Measurements on LaCoO3 (rhombohedral distorted perovskite, R-3c) at ambient pressure find a band gap of 0.6 eV. With WC, we obtain for LaCoO₃ (space group Imma) (at 3 GPa) a calculated bandgap of 0.00 eV.
With vdW-DF-cx, we obtain for La₂CI₂ (space group P3̄m1) a calculated bandgap of 0.22 eV.
Calculations on Ir₂Rh₄Al₃Ga₃ (space group Pmmm) with HSE06 hybrid DFT yield a calculated bandgap of 0.00 eV.
With HSEsol, we obtain for Zn₃CdHgSeTe₄ (space group Pm) (uniaxially strained by +3% along [010]) a calculated bandgap of 0.62 eV.
With HSE06+D3(BJ), we obtain for Sn₂TiSe₅S (space group Cm) a calculated bandgap of 0.55 eV.
Calculations on MgSc₂SiSe₆ (space group R3̄) with evGW0@r²SCAN yield a calculated bandgap of 1.78 eV.
With HISS, we obtain for ScAgCu₄ (space group F4̄3m) a calculated bandgap of 0.00 eV.
In the lab, PdSi (B31, Pnma) at ambient pressure shows a band gap of 0 eV (a metal, no gap). With HSE06 hybrid DFT, we obtain for MnP-type PdSi (at 3 GPa) a calculated bandgap of 0.00 eV.
Calculations on MgCdScN (space group P21/m) (Pm order with 56% unlike pairs) with HISS yield a calculated bandgap of 0.00 eV.
With HSE06 hybrid DFT, we obtain for In₂GaScN₄ (space group Amm2) a calculated bandgap of 1.81 eV.
Calculations on HgZn2Te3 (space group Cm) (Cm order) with sX-LDA yield a calculated bandgap of 1.05 eV.
Calculations on Nb₂NiAl₃ (space group P6₃/mmc) (+2.4% equibiaxial strain in (101̄0)) with HSE06 hybrid DFT yield a calculated bandgap of 0.00 eV.
With r2SCAN meta-GGA, we obtain for WAg (space group Pm3̄m) (at 9 GPa) a calculated bandgap of 0.00 eV.
Measurements on unstrained Ag3Sn (Pmmn) find a band gap of 0 eV (a metal, no gap). With optB88-vdW, we obtain for Ag₃Sn (space group Fm3̄m) (using the Pd₃Sn cell parameters) a calculated bandgap of 0.00 eV.
Calculations on Sn₃Si₇ (space group Cm) with DFT (PBEsol) (remark: doubtful: the gap is so narrow that the bands may be crossed or inverted) yield a calculated bandgap of 0.14 eV.
With HSE06 hybrid DFT, we obtain for CdPb₂ZnO₄ (space group Imm2) (at 5 GPa) a calculated bandgap of 2.32 eV.